PBE+U run on double perovskite Ca2MnReO6 (P21/c) finished: largest spin moment on one atom = 4.520 μB; vs lab value: ordered moment 4.35 μB (for Mn, at 2 K, by neutron diffraction, on a powder)
PBE run on Pb3GeSe4, sheet finished: formation energy = -0.2 eV/atom
PBEsol run on Ti2CN (P4/mmm, #123), uniaxially strained by +1.6% along [100] (remark: without LO-TO splitting) finished: highest zone-center phonon frequency = 617 cm-1
PBEsol run on Mn3Ni2AgP3 (Amm2, #38), biaxial ε_∥ = +0.8%, (001) plane finished: lattice constant a = 3.453 Å, lattice constant b = 10.09 Å, lattice constant c = 6.231 Å, density = 7.389 g/cm³, mean distance to the nearest neighbour = 2.258 Å, shortest distance from Ag to its first shell of neighbours = 2.394 Å
PBE run on AuGaTe2 (P4/nmm, #129) (remark: doubtful: it includes the strain energy of another functional's geometry) finished: formation energy = -0.1 eV/atom
PBEsol run on MgZnO2 (R-3m, #166), uniaxially strained by +2% along [1-100] (remark: without LO-TO splitting) finished: highest zone-center phonon frequency = 530 cm-1
PBEsol run on ZnN2O6 (Pa-3, #205), ε_biax = -4.5% in the (110) plane, all other strains zero finished: hole mass (harmonic mean over directions) = 3.073 m_e, energy relative to the unstrained cell = 19.24 meV/atom, mean in-plane stress, positive in tension = -5.632 GPa
HSE06 run on Zr2GeSiO8 (I-4m2, #119) finished: calculated band gap = 6.4 eV
MACE-MPA-0 (machine-learned potential) run on WS2, two-dimensional (2D) nanosheet, +1% uniaxial strain along the shortest lattice vector, other dimensions fixed finished: lowest optical phonon at the zone centre (negative if imaginary) = 259.7 cm⁻¹
SevenNet-l3i5 (machine-learned potential) run on HfTi3O8 (Cm) finished: volume = 12 Å³/atom
MACE-MPA-0+D3(BJ) (machine-learned potential) run on YOBiS2 (P4/nmm, #129) finished: lowest optical phonon at the zone centre (negative if imaginary) = 33.89 cm⁻¹
GW (G₀W₀@PBE) run on layered LiCoO2 (R-3m, #166), uniaxially strained by +1.5% along [0001], zero transverse strain finished: calculated band gap = 1.9 eV
LDA run on TiVCo2Si2 (P21/m, #11) finished: lattice constant a = 5.923 Å, lattice constant b = 3.583 Å, lattice constant c = 6.725 Å, density = 6.351 g/cm³, mean distance to the nearest neighbour = 2.322 Å, β of the conventional cell = 90.76 °
PBE+D3(BJ) run on SbTaAs2Cl2 (P3m1, #156), pressurized to 4 GPa finished: density of states within about 0.2 eV of the Fermi level = 0.754 states/eV per atom
PBE run on Mg2ScV (Pmmm), spins alternating (001) planes finished: density of states within about 0.4 eV of the Fermi level = 0.876 states/eV per atom, largest spin moment on one atom = 2.426 μB, energy relative to the ferromagnetic start = -68.90 meV per V atom
r²SCAN run on alpha-Si3N4 (P31c), -1% uniaxial strain along [1-100] finished: volume = 10 Å³/atom; vs lab value: unstrained Si3N4 (P31c): volume 10.49 Å³/atom (diffraction)
GW (G₀W₀@PBE) run on SrTiO3 (Amm2), at 1.5 GPa finished: calculated smallest direct gap = 3.729 eV; vs lab value: SrTiO3 (cubic perovskite, Pm-3m) at ambient pressure: smallest direct gap 3.75 eV
rVV10 run on AlB2As3 (P3m1, #156), biaxial ε_∥ = -0.8%, (0001) plane finished: lattice constant a = 3.382 Å, lattice constant c = 21.34 Å, density = 4.295 g/cm³, mean distance to the nearest neighbour = 2.204 Å, shortest distance from Al to its first shell of neighbours = 2.523 Å, longest distance from Al to its first shell of neighbours = 2.691 Å
GW (G₀W₀@PBEsol) run on Sr3CaSe4 (Cmmm, #65), biaxial ε_∥ = -2.4%, (001) plane finished: calculated smallest direct gap = 3.380 eV
PBEsol run on Zn2Cd2O3S (P4/mmm, #123) (remark: doubtful) finished: density of states within about 0.2 eV of the Fermi level = 0.109 states/eV per atom
PBEsol run on ThInTe (P4/nmm, #129) finished: density of states within about 0.2 eV of the Fermi level = 0.545 states/eV per atom, shear modulus (Hill average) = 35.75 GPa, Young's modulus (Hill average) = 92.52 GPa, elastic constant C11 = 116.4 GPa, elastic constant C12 = 80.80 GPa, elastic constant C13 = 51.26 GPa
PBEsol run on Sr2HfNbO6 (P4/mmm, #123) finished: volume = 13 Å³/atom
PBE+D3(BJ) run on NbW2MoSe8 (P-6m2, #187) finished: calculated band gap = 0.0 eV
Stillinger-Weber (force field) run on CdZnSSe (P3m1, #156) finished: bulk modulus = 68 GPa
PBE run on Ti2NbN3 (I4/mmm, #139), biaxial ε_∥ = +1.2%, (001) plane finished: density of states within about 0.2 eV of the Fermi level = 0.441 states/eV per atom
PBEsol run on zinc-blende SiGe (F-43m) finished: shear modulus (Hill average) = 56.32 GPa, Young's modulus (Hill average) = 137.4 GPa, energy relative to the Cm structure = 8.69 meV/atom
r2SCAN+D3(BJ) run on ferroelectric LiNbO3 (R3c, #161), uniaxially strained by -2% along [1-100] finished: mean electronic relative permittivity = 4.907, long-wavelength refractive index (mean over directions) = 2.215; vs lab value: unstrained LiNbO3 (R3c): electronic permittivity 4.5 (single crystal, at 1060 nm, square of refractive index at 1.06 um); unstrained LiNbO3 (trigonal, R3c): refractive index 2.286 (at 633 nm)
PBE run on HfVTi2O8 (P422) finished: formation energy = -2.8 eV/atom
rev-vdW-DF2 run on Sn3Ge7 (R3m, #160) finished: formation energy = 0.1 eV/atom
PBE+D3(BJ) run on Si2GeO6 (C222), -1% biaxial strain in the (010) plane finished: calculated band gap = 4.5 eV
r²SCAN run on GeSi5 (P2/m, #10), pressurized to 3 GPa (remark: without LO-TO splitting) finished: highest zone-center phonon frequency = 528 cm-1
MACE-MPA-0 (machine-learned potential) run on Cd3Tl (R-3m, #166) finished: formation energy = 0.0 eV/atom